FePTe3 (C2/m), freestanding sheet, 1L
functional: rev-vdW-DF2
energy of formation: 0.1 eV/atom

2H-GaS, freestanding sheet, 2 layers thick
functional: PBEsol+D3(BJ)
calculated smallest direct gap: 2.137 eV
experimental value: bulk GaS (P63/mmc): smallest direct gap = 3.05 eV

RuIr3Si8 (Cmmm)
functional: PW91
density of states within about 0.4 eV of the Fermi level: 0.445 states/eV per atom

MgCdZnO3 (Cm)
functional: DFT (PBEsol)
shear modulus (Hill average): 30.66 GPa
Young's modulus (Hill average): 84.69 GPa
Poisson's ratio (Hill average): 0.381

Hf2SSe2Te (P3m1), I at the S position, 1 in every 4 substituted
functional: r2SCAN+D3(BJ)
lattice constant a: 3.772 Å
lattice constant c: 12.88 Å
mean distance from the doped site to its 3 nearest neighbours: 2.966 Å
change in volume per atom: 3.118 %

Pt2SSe2Te (Cm), (010) surface, 7.6 Å film
functional: r2SCAN meta-GGA
calculated band gap: 0.0 eV

Sb4Se3Te3 (C2/m), (010) face, thickness t = 6.2 Å
functional: rSCAN
calculated band gap: 0.0 eV
experimental value: bulk Sb2Se1.5Te1.5 (alloy): optical gap = 0.09 eV (optical properties)

TiTaC2 (P4/mmm), (110) face, thickness t = 4.4 Å
functional: r2SCAN meta-GGA
remark: doubtful
work function: 3.4 eV